Computed values

Compound & Symmetry & Functional & Result & experiment \\
\hline
ordered MgSe0.5S0.5 & R3m & diffusion Monte Carlo on cohesion (with LDA's fixed nodes) & diffusion Monte Carlo cohesive energy 3.73 eV atom⁻¹ & - \\
Ag2InGaTe4 & I-4 & HSE06 & computed smallest valence-to-conduction band separation at the same k-point 1.08 eV; computed energy gap including spin-orbit interaction 0.85 eV & AgGa0.5In0.5Te2 (alloy, I-42d): band gap 1.16 eV (film, 295 K, optical absorption edge), band gap 1.12 eV (film, 295 K, optical absorption edge) \\